First-principles data

compound & symmetry & system & theory & remark & result & observed \\
\hline
As & C2/m & - & PBE+D3 & doubtful & E − E(Pm-3m) 3.97 meV per atom & - \\
CsCl-type ScAg & - & - & PET-OMat-S (machine-learned potential) & without LO-TO splitting & maximum zone-center phonon frequency (no LO-TO splitting) 159 1/cm & - \\
Ag1 Cu2 In1 & F-43m & external pressure of 8 GPa & WC & - & volume per atom 14.5 Å³ per atom & - \\
Li4 Mg2 Si1 Sn1 & Cmm2 & uniaxial strain ε = -1% along [001] & PBEsol & - & lattice parameter a 9.219 Å; unit cell dimension b 9.224 Å; cell length c 6.490 Å; density 2.686 g/cc; mean distance to the closest neighbouring atom 2.708 Å; shortest Si–neighbor distance in the first coordination shell 2.756 Å & - \\
Mo1 Ni1 Si1 & F-43m & constrained to the MoIrSi lattice & MACE-MPA-0 (machine-learned potential) & without LO-TO splitting & maximum zone-center phonon frequency (no LO-TO splitting) 182 1/cm & - \\
Ba1 Ge2 Mn2 O7 & Cmcm & - & PBE+U & - & lattice parameter a 13.77 Å; unit cell dimension b 8.368 Å; cell length c 6.908 Å & - \\
Ga1 Se1 & - & ultrathin sheet, under an in-plane biaxial strain of +2.25% & r2SCAN & without LO-TO splitting & maximum zone-center phonon frequency (no LO-TO splitting) 300 1/cm & - \\
MoGeSi & Cmcm & -1% biaxial strain in the (010) plane & r²SCAN+rVV10 & - & density of states N(E) averaged over approximately E$_F$ ± 0.2 eV 0.102 states/eV per atom & - \\
In1 O3 Sc1 & R3c & (0001) in-plane biaxial strain of -2% & PBEsol & - & lattice parameter a 5.293 Å; cell length c 14.71 Å; density 5.798 g/cc; mean distance to the closest neighbouring atom 2.049 Å; shortest O–neighbor distance in the first coordination shell 2.034 Å; largest O–ligand distance in the first coordination shell 2.255 Å & - \\
Cl2 Ni1 & - & ultrathin sheet, constrained to the ZnCl$_2$ lattice & HSE06 & - & maximum atom-resolved spin moment 1.633 μ_B & - \\
beta-Si$_3$N$_4$ & - & [1-100], [11-20] shear strain component = +3% & GFN1-xTB (tight binding) & - & average electron effective mass 1.28 m_0 & Si3N4 (amorphous): electron mass 0.5 m_e (film, approximate value) \\
S1 Se1 Sn4 Te2 & Pm & (001) in-plane biaxial strain of +0.8% & HSE06 & - & computed bandgap 0.96 eV & - \\
Y1 Zn3 & Fm-3m & external pressure of 3 GPa & PET-MAD-S 1.6 (machine-learned potential) & - & volume per atom 17.0 Å³ per atom & Y1 Zn3 (Pnma) at ambient pressure: volume 18.62 Å³/atom (diffraction) \\
ZrSnS4 & - & sheet, +2% uniaxial strain in its plane, at right angles to a shortest lattice vector & PBEsol & - & lowest Γ-point phonon frequency excluding acoustic modes (imaginary reported as negative) 22.05 1/cm & - \\
rock-salt RbBr & Fm-3m & - & PBE & - & hole conductivity effective mass (directional harmonic mean) 1.547 m_0 & - \\
Be1 Hg1 Te4 Zn2 & C2 & - & GLLB-SC & - & computed bandgap 1.67 eV & - \\
Al2 Cu1 & I4/mmm & - & PBE+D3(BJ) & - & density of states N(E) averaged over approximately E$_F$ ± 0.2 eV 0.347 states/eV per atom; Fermi-surface average of v$_F$ 11.36 10⁵ m/s & - \\
Cu2In2SSe3 & C2 & - & HSE06 & - & computed minimum vertical band gap 0.581 eV & CuInS0.5Se1.5 (alloy, I-42d): band gap 1.0 eV (film, spray pyrolysis) \\
Al2 In1 N3 & Cmc2$_1$ & +2% biaxial strain parallel to (001), zero out-of-plane strain & PBE0@PBE & - & computed bandgap 3.80 eV & - \\
C1 N3 Nb2 Ta2 & P3m1 & - & PET-OMat-S (machine-learned potential) & - & lowest Γ-point phonon frequency excluding acoustic modes (imaginary reported as negative) 87.65 1/cm & - \\
Al1 Cd1 In1 O4 & Imma & - & LDA & - & average electron effective mass 0.20 m_0 & - \\
rock-salt TaC & Fm-3m & - & optB88-vdW & without LO-TO splitting & maximum zone-center phonon frequency (no LO-TO splitting) 540 1/cm & - \\
ordered MoS$_{0.5}$Se$_{1.5}$ & Imm2 & (010) in-plane biaxial strain of +2% & PET-OMAD-S+D3(BJ) (machine-learned potential) & - & E$_{strained}$ − E$_{unstrained}$ 10.62 meV per atom; average in-plane normal stress (+ tensile, − compressive) 4.582 GPa & - \\
ilmenite-type MgSnO$_3$ & - & external pressure of 2.5 GPa & TASK & - & hole conductivity effective mass (directional harmonic mean) 1.886 m_0 & - \\
ordered InP$_{0.5}$As$_{0.5}$ & P-4m2 & - & HSE06 & - & computed bandgap 0.66 eV & - \\
O6 Pb1 Sr1 Ti2 & Amm2 & constrained to the BaSrTi$_2$O$_6$ lattice & PBEsol & - & lowest Γ-point phonon frequency excluding acoustic modes (imaginary reported as negative) 10.89 1/cm; average electronic part of the relative permittivity 6.683; long-wavelength index of refraction (isotropic average) 2.585 & Pb0.5Sr0.5TiO3 (alloy): refractive index 2.27 (film, at 532 nm) \\
ordered Ga$_{0.5}$Al$_{0.5}$N & P3m1 & - & PET-OMAD-S (machine-learned potential) & - & E$_f$ -1.05 eV/atom & - \\
Sn1 Te1 & P6$_3$/mmc & - & rev-vdW-DF2 & - & volume per atom 40.4 Å³ per atom & Sn1 Te1 (Fm-3m): volume 31.11 Å³/atom (diffraction) \\
ordered Zr$_{0.25}$Ti$_{0.75}$O$_2$ & C222 & - & PBE & doubtful & hole conductivity effective mass (directional harmonic mean) 2.591 m_0 & - \\
Bi2MnAlO6 & R3 & - & MACE-MPA-0 (machine-learned potential) & without LO-TO splitting & maximum zone-center phonon frequency (no LO-TO splitting) 568 1/cm & - \\
SrTiO3 & I4/mcm & on the lattice of SrSnO3 & PBEsol & - & mean distance to the closest neighbouring atom 2.176 Å; average nearest-neighbor distance at the 6-coordinate Ti site 2.023 Å & - \\
TlNaI2 & P4/mmm & - & PBEsol & - & average electron effective mass 0.43 m_0 & - \\